Simulation summary

Compound & Symmetry & Case & experiment & Theory & Remark & Result \\
\hline
Ga5AlP2Sb4 & C2 & - & - & PBEsol0 & - & calculated band gap 1.77 eV \\
Y$_{4}$BSeS$_{2}$ & Imma & Imma atomic arrangement with 46% mixed pairs & - & PET-MAD-S 1.6 (machine-learned potential) & - & formation energy -1.82 eV/atom \\
ZrMgN$_{2}$ & I4$_{1}$/amd & - & - & LDA & - & B$_{0}$ 209 GPa \\
In$_{3}$HfTi$_{12}$ & Imm2 & at p = 3 GPa & - & r2SCAN & - & maximum first-shell Hf–neighbour separation r$_{max}$ 2.954 Å; relative volume change -2.491 % \\
PbLi$_{2}$GeS$_{3}$Se & Cc & - & - & HSE06 & - & energy difference ΔE with respect to the Cm arrangement having 50% dissimilar-atom pairs 0.574 meV per atom \\
magnesium gallium selenide (MgGa$_{2}$Se$_{4}$) & P$\bar{4}$2m & at the lattice parameters of MgIn$_{2}$Se$_{4}$ & unstrained MgGa2Se4 (defect chalcopyrite-like, tetragonal, I-4): band gap 2.96 eV (powder, 300 K, UV-Vis-NIR diffuse reflectance) & r2SCAN & - & calculated smallest direct gap 1.212 eV \\
CoPd$_{2}$K$_{2}$S$_{4}$ & Fmmm & antiferromagnetic order between adjacent (100) planes & - & OFR2 & - & net spin moment 0.00 μB/atom \\
RuV$_{10}$ & C2/m & +2% (001) biaxial strain & - & r²SCAN+D3(BJ)-ATM+SOC & - & calculated band gap 0.00 eV \\
C14 Cr$_{2}$Ti & P6$_{3}$/mmc & -2.25% (10$\bar{1}$0) biaxial strain & - & LDA & - & density of states within about 0.4 eV of the Fermi energy 0.779 states/eV per atom \\
Ti$_{4}$ZrN$_{5}$ & I4/mmm & - & - & SevenNet-0 (machine-learned potential) & - & lowest zone-centre optic mode frequency (negative when imaginary) 100.7 cm^-1 \\
Cu$_{5}$Ag$_{2}$ & C2/c & - & - & vdW-DF2 & - & density of states within about 0.4 eV of the Fermi energy 0.291 states/eV per atom \\
InBa$_{2}$SbP & P2$_{1}$/m & at p = 1 GPa & - & r2SCAN & - & maximum first-shell P–neighbour separation r$_{max}$ 2.505 Å; relative volume change -3.409 % \\
GdC2 & C2/c & - & - & r²SCAN+SOC & - & net spin moment 2.32 μB/atom \\
chlorotrifluoromethane (CClF$_{3}$) & Cmc2$_{1}$ & at p = 4.5 GPa & - & HSE06+BSE & - & lowest direct exciton binding energy 3.603 eV; excitation energy of the lowest-lying bright excitonic state 7.205 eV; RI at 589 nm (incl. excitons) 1.602 \\
Nb5Si3 & I4/mcm & -3.6% biaxial strain in the (110) plane & unstrained Nb5Si3 (I4/mcm): band gap 0 eV (metallic, no gap) & SOGGA & - & calculated band gap 0.00 eV \\
Ga$_{5}$Sb$_{2}$AsS$_{3}$ & Pmm2 & - & - & r²SCAN+SOC & doubtful: it includes the strain energy of another functional's geometry & formation energy -0.48 eV/atom \\